With r²SCAN+rVV10, we obtain for the cesium copper zirconium selenide CsCuZrSe3 [Cmcm, #63] a volume of 26 Å³/atom. Experiment gives it a volume of 26.32 Å³/atom (153 K, diffraction).
Calculations on the Ti-V-Os-Cu compound Ti4VOs2Cu [P4/mmm, #123] with DFT (r2SCAN) yield a net spin moment of 0.2 μ_B/atom.
Calculations on LiPO3 (lithium metaphosphate) [C2/c, #15] with DD-RSH-CAM yield an offset of the lowest direct gap above the band gap calculated with DD-RSH-CAM of 0.07 eV.
With DFT (r2SCAN), we obtain for MnAu2Zn [Fm-3m] a largest atom-resolved magnetic moment of 4.17 μ_B, a magnetisation μ0M of 0.78 T, a magnitude of the spin polarisation of the Fermi-level density of states of 23 % and an energy gain of the FM state over the most stable alternative spin configuration of 29 meV per magnetic atom. When MnAu2Zn (B2, Pm-3m) is measured, the saturation moment per atom is 1.15 μB.
Calculations on the sodium copper vanadium oxide NaCu3V4O12 [Im-3, #204] (double counting: following, kelvin: 600) with PBEsol+DMFT at 600 K yield a proportion of states on the magnetic ions at the poorer edge of the DMFT band gap, defined as 0 if the gap is absent or set by a broad band of 0.0 %.
Calculations on the Li-Ce-Bi compound LiCeBi2 [P4/nmm, #129] with r²SCAN+rVV10 yield a formation energy from the elements of -0.8 eV atom⁻¹.
Calculations on Co7Nb6 mu phase with DFT (PBE) yield a largest atom-resolved magnetic moment of 1.02 μ_B, a magnetisation μ0M of 0.00 T, a magnitude of the spin polarisation of the Fermi-level density of states of 0.0 % and an energy gain of the FM state over the most stable alternative spin configuration of 0.0 meV per magnetic atom.
With DFT (PBE), we obtain for TaSe2 (tantalum diselenide) [Pnma, #62] a volume of 20 Å³/atom. As measured, TaSe2 (P63/mmc) has a volume of 21.75 Å³/atom (diffraction).